r2SCAN gives hexagonal BaFeO3 a net magnetic moment μ of 0.67 μB/atom. In the lab, BaFeO3 (cubic perovskite, Pm-3m) shows a saturation moment per atom of 0.7 μB (powder, in a saturating field, magnetisation).
HSE06 predicts that KYGe2O6 (No. 15) has a net magnetic moment μ of 0.00 μB/atom.
rev-vdW-DF2 predicts that SnClF (No. 62) has a net magnetic moment μ of 0.00 μB/atom.
r2SCAN gives CaYCuAs2 (No. 186) a net magnetic moment μ of 0.00 μB/atom.
r2SCAN predicts that MgNi3O6 (No. 2) has a net magnetic moment μ of 0.00 μB/atom.
r2SCAN+rVV10 gives Fe5Sn (Cmmm) a net magnetic moment μ of 2.21 μB/atom.
HSE06 gives InGa2N3 (No. 36) a net magnetic moment μ of 0.00 μB/atom.
r2SCAN gives La4ZnTe3 (No. 65) a net magnetic moment μ of 0.00 μB/atom.
r2SCAN+rVV10 predicts that ZnIn2TeS3 (No. 10) has a net magnetic moment μ of 0.00 μB/atom.
r2SCAN+U predicts that SrV2(AsO4)2F2 (No. 1) has a net magnetic moment μ of 0.00 μB/atom.
r2SCAN+rVV10 gives Zr4Co2In5 (P2/m) a net magnetic moment μ of 0.00 μB/atom.
r2SCAN+rVV10 predicts that ordered Hg0.25Cd0.75Se (No. 215) has a net magnetic moment μ of 0.00 μB/atom.
PBE0 predicts that scheelite-type CaMoO4 (I41/a) has a net magnetic moment μ of 0.00 μB/atom.
HSEsol gives tetragonal Cu2S a net magnetic moment μ of 0.00 μB/atom.
r2SCAN predicts that DyMgAl (No. 189) (remark: 4f moments left out) has a net magnetic moment μ of 0.00 μB/atom.
HSE06 predicts that orthorhombic PrGaO3 (remark: 4f moments left out) has a net magnetic moment μ of 0.00 μB/atom.
r2SCAN predicts that YNiGa4 (No. 63) has a net magnetic moment μ of 0.00 μB/atom.
r2SCAN gives Ni6GaSi (No. 123) a net magnetic moment μ of 0.16 μB/atom.
r2SCAN predicts that L12 AgAu3 has a net magnetic moment μ of 0.00 μB/atom.
HSE06 gives Mg4SiS6 (Cc) a net magnetic moment μ of 0.00 μB/atom.
HSE06 gives trirutile ZnTa2O6 a net magnetic moment μ of 0.00 μB/atom.
HSE06+D3 predicts that chalcopyrite CuAlSe2 (No. 122) has a net magnetic moment μ of 0.00 μB/atom.
r2SCAN predicts that Hf3MoC4 (No. 166) has a net magnetic moment μ of 0.00 μB/atom.
HSEsol predicts that Zn3PBr2Cl (Pm) has a net magnetic moment μ of 0.00 μB/atom.